Calculations on tetragonal PdRh₂ScB (P4/mmm) with r2SCAN yield an Im ε_inter at ħω = 3 eV of 16 and an Im ε_inter at ħω = 5 eV of 7.5. With r²SCAN+rVV10, we obtain for tetragonal La₄CaSe₅ (I4/m) a shear elastic modulus of 36.3 GPa, an elastic modulus of 93.0 GPa, a Poisson's ratio ν of 0.28, a crystal density of 5.95 g/cc, an incompressibility K of 71.2 GPa and an elastic anisotropy index Aᵁ of 2.5. Calculations on orthorhombic Na₃PO₂S₂ (Pbca) with r2SCAN yield an average Bader charge of Na of 0.88 e, an average Bader charge of P of 2.88 e, an average Bader charge of O of -1.59 e and an average Bader charge of S of -1.17 e. Calculations on Nb3In (P4/mmm) with r2SCAN yield a volume of 18.6 Å3/atom. Experimentally, Nb3In (Pm-3n) has a volume of 18.64 Å³/atom (diffraction).